Computed values

| crystal | symmetry | system | functional | result | experimental value |
|---|---|---|---|---|---|
| GaAlPSb | R3m | (11-20) surface, slab thickness = 8.3 Å | DFT-LDA | conduction band minimum below the vacuum level 4.29 eV | - |
| Pd5InP | P4/mmm | As-for-P substitution (AsP), 16.7% As substitution | GGA-PBEsol | density of states within about 0.4 eV of the Fermi energy 0.204 states/eV per atom | - |
| cubic boron monoarsenide | - | - | r²SCAN | average volume per atom 13.7 Å³/atom | volume 13.63 Å³/atom (diffraction) |
| VMoH | Cm | (010) surface, slab thickness = 4.7 Å | AM05 | density of states within about 0.2 eV of the Fermi energy 0.852 states/eV per atom | - |
| GaVC2 | P3m1 | - | GGA-PBE | density of states within about 0.2 eV of the Fermi energy 0.284 states/eV per atom | - |
| Ta2NbN3 | R32 | - | AM05 | average volume per atom 10.7 Å³/atom | - |
| Cs2Rb2Au7Sn2 | R3m | - | PET-OMat-S (machine-learned potential) | speed of sound (shear waves, polycrystal) 1.138 km s⁻¹; Debye characteristic temperature from elastic data 119.5 K | - |
| W2CoNi | Pmmm | - | GGA-PBEsol | average volume per atom 12.9 Å³/atom | - |
| BaGe3 | P63/mmc | (10-11) surface, 7.7 Å film | GGA-PBEsol | surface energy σ 0.49 J/m2 | - |
| SiGe5C6 | P31m | - | PET-OMat-S (machine-learned potential) | bulk elastic modulus 167 GPa | - |
| ilmenite-type LiAsO3 | R-3 | F substituting for O, 1 in 24 | HSE06@PBE | calculated largest spacing between adjacent energy levels near the Fermi level 2.926 eV; calculated E_LUMO − E_HOMO 1.481 eV; total magnetization of the cell 1 μB; largest single-site spin moment (m_max) 0.244 μB | - |
| CsBSe3 | P21/c | (001) surface, 5.9 Å film | GGA-PBE | calculated lowest direct band-gap energy E_dir 1.655 eV | - |